{"compound": "S4 Te1 Zr1", "space_group": "P2/m", "system": "strained +3.6% in shear between [100] and [010]", "method": "LDA", "lowest optical phonon frequency at Γ (imaginary shown as negative) [cm⁻¹]": 55.05}
{"compound": "Cs2NaFeCl6 double perovskite", "space_group": "Fm-3m", "method": "MACE-MPA-0 (machine-learned potential)", "remark": "without LO-TO splitting", "highest-frequency Γ mode without LO–TO splitting [cm⁻¹]": 254, "measured": "highest zone-centre phonon = 299.7 cm⁻¹ (single crystal, 110 K, polarised Raman scattering)"}
{"compound": "Ba1 S1 Se1 Te1", "space_group": "Pmm2", "method": "PET-OMAD-S (machine-learned potential)", "maximum zone-centre vibrational frequency of the computational cell [cm⁻¹]": 183.9}
{"compound": "NiAg3", "space_group": "Pmmm", "method": "PBEsol", "ΔEf [eV per atom]": 0.2}
{"compound": "In4 P3 Sb1", "space_group": "Cm", "method": "LDA", "remark": "doubtful: it includes the strain energy of another functional's geometry", "ΔEf [eV per atom]": -0.1}
{"compound": "Au3 In2 Sn1", "space_group": "R32", "method": "HSE06", "density of electronic states g(E) within roughly 0.2 eV on either side of the Fermi level [states/eV per atom]": 0.349}
{"compound": "Al6 Y2 Zn1", "space_group": "C2/m", "method": "r2SCAN", "electron-phonon resistivity at 300 K [micro-ohm cm]": 20}
{"compound": "C1 Cd2 Sc2", "space_group": "R-3m", "method": "PET-OMat-S (machine-learned potential)", "lowest optical phonon frequency at Γ (imaginary shown as negative) [cm⁻¹]": 43.60}
{"compound": "3R graphite (carbon)", "method": "RPA@r2SCAN", "energy relative to the diamond cubic phase [meV atom⁻¹]": 15.88}
{"compound": "Ba1 N2 Ti1", "space_group": "P4/nmm", "method": "PBEsol+DMFT", "largest screened d-shell local moment in the paramagnetic phase [μ_B]": 0.022, "largest instantaneous d-shell magnetic moment [μ_B]": 1.383}
{"compound": "As3 Sc4 Se1", "space_group": "Pm-3m", "method": "BEEF-vdW", "calculated Eg [eV]": 0.0}
{"compound": "As1 Cl1 Se1", "space_group": "R3m", "method": "RPA@r2SCAN", "remark": "doubtful: it includes the strain energy of another functional's geometry", "ΔEf [eV per atom]": -0.4}
{"compound": "Ir3 Mo1 Ti4", "space_group": "I4/mmm", "method": "HISS", "calculated Eg [eV]": 0.0}
{"compound": "ScInN2", "space_group": "R3m", "system": "+0.75% uniaxial strain along [0001]", "method": "GW (G0W0 from HSE06)", "calculated minimum direct band gap [eV]": 2.441}
{"compound": "Ag1 Cu3 Sr2 Te4", "space_group": "C222", "method": "WC", "remark": "doubtful: it includes the strain energy of another functional's geometry", "ΔEf [eV per atom]": -0.6}
{"compound": "InGa2N2As", "space_group": "P3m1", "system": "at 5 GPa", "method": "r2SCAN", "lowest optical phonon frequency at Γ (imaginary shown as negative) [cm⁻¹]": 57.05}